Calculated properties

Q: What does r2SCAN meta-GGA give for GdCs₅O₄ in Cm?
A: The mean atomic volume is 29.1 A^3/atom.

Q: What does r2SCAN+rVV10 give for PdCs₂F₄ in I4/mmm?
A: The mean atomic volume is 23.8 A^3/atom.

Q: What does r2SCAN meta-GGA give for Sn₂O₃ (ditin trioxide) in P4₂/m?
A: The ΔE_f is -1.62 eV per atom.

When Zn2P2O7 (α, C2/c) is measured, the density is 4.13 g/cm³ (single crystal, X-ray density, X-ray diffraction).
Q: What does r2SCAN meta-GGA give for β-zinc diphosphate?
A: The density is 4.28 g/cm^3, the decomposition energy (negative if stable) is 7 meV per atom and the crystal binding energy relative to isolated atoms is 4.87 eV per atom.

Q: What does r2SCAN+rVV10 give for Al₂Sr₃O₅Cl₂ in I4/mmm?
A: The theoretical min. direct gap is 5.22 eV.

Q: What does a search for surface states (r2SCAN+rVV10) give for Tl3BS3 in R3m?
A: The theoretical portion of the bandgap spanned by surface states is 0.00 eV, the theoretical extent of occupied surface states into the band gap is 0.00 eV and the theoretical energy depth to which empty surface states extend into the bandgap is 0.00 eV.

Q: What does r2SCAN meta-GGA give for Sn₃Cd₂Hf₅B₆ in P3m1?
A: The ΔE_f is -0.67 eV per atom.

Q: What does r2SCAN meta-GGA give for IrNdSi₃ in I4mm (remark: 4f levels left out)?
A: The theoretical E_g is 0.00 eV.

Q: What does r2SCAN+rVV10 give for Ga₂BaSiTe₆(100) in I222?
A: The E_surf is 0.21 J/m^2.

Q: What does HSE06 hybrid DFT give for Nd4N2Se3 in C2/m (remark: 4f levels left out)?
A: The theoretical E_g is 2.01 eV.

Q: What does r2SCAN meta-GGA give for Bi₂Pt₆P in I4/mmm?
A: The total magnetic moment per atom is 0.00 Bohr magnetons per atom.

Task: estimate the DFT code (r2SCAN) result for Y3Si5 on Si, 1/3 Ga in plane 1, doped to 2.5 × 10²⁰ cm⁻³.
Answer: energy barrier for electrons 0.446 eV, depth of the electron chemical potential in the slab's own bands 0.00 eV and log₁₀ ρ_c (p-type) -8.71 Ω cm²

Experiment gives Gd3Ni2 (C2/m) a volume of 23.18 Å³/atom (293 K, diffraction).
Q: What does r2SCAN meta-GGA give for Gd3Ni2 in C2/m?
A: The mean atomic volume is 23.1 A^3/atom.

Q: What does DFT (PBE) give for ZnIr₂B₂(101) in I4/mmm?
A: The E_surf is 1.91 J/m^2.

Task: estimate the r2SCAN meta-GGA result for La3Cr2N6 in C2/m.
Answer: largest local moment 1.53 μB, magnetisation μ_0M 0.09 T, magnitude of the spin polarization at the Fermi level 14 % and E(lowest non-FM order) − E(FM) -13 meV per magnetic atom

Q: What does r2SCAN+rVV10 give for GaNaIBr in Cmcm?
A: The mean atomic volume is 29.6 A^3/atom.

Task: estimate the r2SCAN+rVV10 result for double perovskite CuBiCs₂Br₆.
Answer: total magnetic moment per atom 0.00 Bohr magnetons per atom

In experiments on NaVO3 (C2/c), the density is 2.91 g/cm³ (α, monoclinic, single crystal, directly measured).
Q: What does r2SCAN meta-GGA give for alpha-sodium trioxovanadate(V)?
A: The density is 2.92 g/cm^3, the decomposition energy (negative if stable) is -45 meV per atom and the crystal binding energy relative to isolated atoms is 5.36 eV per atom.

When ThP (Fm-3m) is measured, the density is 8.81 g/cm³ (cubic) and the cohesive energy is 1270 kJ/mol (heats of formation).
Task: estimate the r2SCAN meta-GGA result for ThP (thorium monophosphide) in Fm3̄m.
Answer: density 8.64 g/cm^3, decomposition energy (negative if stable) -310 meV per atom, crystal binding energy relative to isolated atoms 6.40 eV per atom and electronic density of states at the Fermi level N(E_F) 0.60 per eV per atom

In the lab, LaCO (C2/m) shows a formation enthalpy of -1339 kJ/mol for La2O2C2 (CO equilibrium pressure over La2O3 + C).
Q: What does DFT-LDA give for LaCO in C2/m (compare: mixture)?
A: The V_LDA is 16.31 A^3/atom and the energy of formation ΔE_f (DFT-LDA) is -2.010 eV per atom.

Q: What does DFT (PBE) give for CaBi2 in Cmcm?
A: The density is 8.06 g/cm^3, the decomposition energy (negative if stable) is -23 meV per atom, the crystal binding energy relative to isolated atoms is 2.87 eV per atom and the electronic density of states at the Fermi level N(E_F) is 0.34 per eV per atom.

Q: What does r2SCAN+rVV10 give for Ta₂HgO₆ in P3̄1m?
A: The density is 9.39 g/cm^3 and the crystal binding energy relative to isolated atoms is 6.34 eV per atom.

Q: What does r2SCAN meta-GGA give for BiPd₂Li(331) in Fm3̄m?
A: The work function Φ is 3.79 eV.

Q: What does r2SCAN meta-GGA give for RhAl₂GaO₆ in R3̄?
A: The ε(0) is 11.1.

Q: What does r2SCAN meta-GGA give for AlEuF₅ in C2/m?
A: The ΔE_f is -3.93 eV per atom.

Task: estimate the DFT (PBE) result for Al₄Ca(103) in I4/mmm.
Answer: E_surf 0.74 J/m^2

Task: estimate the r2SCAN meta-GGA result for PdAcGe₂(103) in Immm.
Answer: E_surf 0.96 J/m^2

Task: estimate the VASP (r2SCAN) result for +0.42%-strained Si with Al concentration 1.5×10¹³ cm⁻³.
Answer: dopant ionization energy 39.7 meV, root-mean-square radius √⟨r²⟩ 2.69 nm and carrier freeze-out point 48.5 K

Task: estimate the r2SCAN meta-GGA result for DyLaSi(102) in Pnma.
Answer: E_surf 1.06 J/m^2

Task: estimate the r2SCAN meta-GGA result for the (0001) surface of LaF₃ (lanthanum trifluoride) in P6₃/mmc.
Answer: E_surf 0.61 J/m^2

Task: estimate the r2SCAN meta-GGA result for DyNi2B2 in C2/c.
Answer: mean atomic volume 11.9 A^3/atom

Task: estimate the RPBE result for Ni3Pd/Ni(111) at −1.3% strain.
Answer: centre of gravity of the d band -1.49 eV, lowest exchange energy E_ex with the second layer 0.61 eV and energy of adsorbed OH above the scaling-relation value 0.02 eV